* AgVP2Se6 (space group C2): r²SCAN+rVV10 (remark: the magnetic order is undecided) site magnetic moment (max.) 1.85 μB, net magnetization 0.10 T, energy of the lowest non-ferromagnetic order relative to the ferromagnetic state 1 meV per magnetic atom; vs measured: saturation moment per atom 0.15 μB (isothermal magnetization)
* MgAs$_4$ (space group No. 14): r²SCAN+rVV10 magnetization M 0.00 μB/atom
* tetrafluorosilane (space group No. 217): r²SCAN+D4 mean atomic volume 14.8 Å^3/atom; vs measured: volume 15.83 Å³/atom (diffraction)
* SbAsTe$_3$ (space group No. 1): HSE06+D3 calculated minimum direct band gap 0.34 eV, calculated density 6.44 g/cc, E$_{hull}$ (compound itself excluded from the hull) 83 meV/atom
* Mg2TaN3 (space group Cc): r²SCAN calculated density 7.23 g/cc, E$_{coh}$ per atom 5.60 eV atom⁻¹
* Li$_4$BN$_2$(N$_3$) (space group No. 65): r²SCAN+rVV10 mean atomic volume 12.2 Å^3/atom
* KCr3O8 (space group P-3m1): r²SCAN calculated density 2.99 g/cc, E$_{coh}$ per atom 4.88 eV atom⁻¹
* Ba2FeAuO6 (space group Fm-3m): r²SCAN+U site magnetic moment (max.) 3.81 μB, net magnetization 0.00 T, energy of the lowest non-ferromagnetic order relative to the ferromagnetic state -152 meV per magnetic atom